| Compound | Space group | System | Theory | Remark | Computed smallest direct gap [eV] | experiment |
|---|---|---|---|---|---|---|
| silver aluminium selenide (AgAlSe2) | R-3m | using the AgAlS2 cell parameters | WC | - | 1.727 | unstrained AgAlSe2 (chalcopyrite, I-42d): band gap 2.55 eV |
| HgZnSSe | P3m1 | +3% (0001) biaxial strain | ωB97X | - | 5.008 | - |
| WZ indium phosphide | - | - | WC | - | 0.613 | InP (P63mc): band gap 1.42 eV (nanostructure, 300 K, photoluminescence) |
| LaNiSb | F-43m | - | HSEsol | - | 1.427 | - |
| cesium bismuth bromide (Cs3Bi2Br9) | P-3m1 | +3% (0001) biaxial strain | rev-vdW-DF2 | - | 2.334 | Cs3Bi2Br9 (P-3m1): optical gap 2.84 eV (at the exciton peak, at room temperature, by spectroscopic ellipsometry, on a single crystal) |
| BeTe | P42/mnm | at 1 GPa | RS-DDH | - | 2.999 | BeTe (F-43m) at ambient pressure: smallest direct gap 4.1 eV (298 K) |
| Be3ZnSeTe3 | Pm | -2% (100) biaxial strain | LDA | - | 1.279 | - |
| Mg4ZnO5 | Immm | -3% (010) biaxial strain | DD-PBE0 | - | 6.894 | - |
| magnesium sesquicarbide (Mg2C3) | C2/m | - | HSE06 | - | 3.113 | - |
| OsSbS | P2_1/c | using the FeSbS cell parameters | HSE06 | - | 2.358 | unstrained OsSbS (P21/c): band gap 1.2 eV (thermal gap, from data above 700 K, resistivity vs temperature) |
| RbLiO2 | P63/mmc | - | HSE06 | - | 3.115 | - |
| Sc2InGaN4 | P2/m | - | DSH | - | 3.377 | - |
| SbGa3Se4Te2 | Cm | - | evGW@r2SCAN | - | 2.172 | - |
| Mg2Cd5Te7 | R3m | - | HSE06 | - | 1.831 | - |
| BaScGeF | P4/nmm | -1% biaxial strain in the (110) plane | WC | - | 0.547 | - |
| Ga2AlAs3 | P3m1 | under an applied pressure of 2 GPa | HSE12s | - | 1.981 | - |
| zincblende magnesium telluride | - | - | HSE06 | - | 3.262 | band gap 3.5 eV (quoted in the Experimental column of Table 1) |
| ZnTe | F-43m | +1.5% shear strain between [001] and [110] | HSE06 | - | 2.183 | unstrained ZnTe (F-43m): band gap 2.3 eV (300 K) |
| In3AlAs3Sb | Pmm2 | under an applied pressure of 0.5 GPa | N12-SX | - | 0.665 | - |
| Zn2SiO4 | I-42m | at 6 GPa | HSEsol | - | 5.222 | Zn2SiO4 (willemite, R-3) at ambient pressure: band gap 5.4 eV |
| CuAu-ordered copper aluminum diselenide | - | - | GW (G₀W₀@HSE06) | - | 2.355 | CuAlSe2 (I-42d): band gap 2.72 eV (298 K, direct) |
| wolframite-type zinc tungstate | - | [001] axis strained uniaxially by -1.2% | DD-r2SCANH | - | 5.087 | - |
| BaSr2CaO4 | Cmmm | under biaxial strain of -2.4% in the (001) plane, other dimensions fixed | HSE06 | - | 4.223 | - |
| Cd2Si2P3As | C2 | - | HSE06 | - | 1.911 | - |
| ScGaN2 | R-3m | -2% uniaxial strain along [0001] | HSE06 | - | 4.232 | - |
| CaMgSbH | P4/nmm | - | r2SCAN | - | 1.499 | - |
| B20 RuGe | P213 | +0.5% uniaxial strain along [110] | B3PW91 | doubtful | 1.101 | unstrained RuGe (B20 cubic, P213): band gap 0.15 eV (ceramic, electrical resistivity) |
| Zn3Hg2Te5 | R3m | - | LDA | - | 0.263 | - |
| Lu4Se5S | Pm | - | AM05 | - | 1.554 | - |
| NaLuTe2 | R-3m | - | DD-r2SCANH | - | 3.494 | - |
| beryllium oxide (BeO) | F-43m | - | HLE16 | - | 8.762 | BeO (P63mc): band gap 10.6 eV |
| HfTiN2S | I4mm | -0.5% (001) biaxial strain | AM05 | - | 0.656 | - |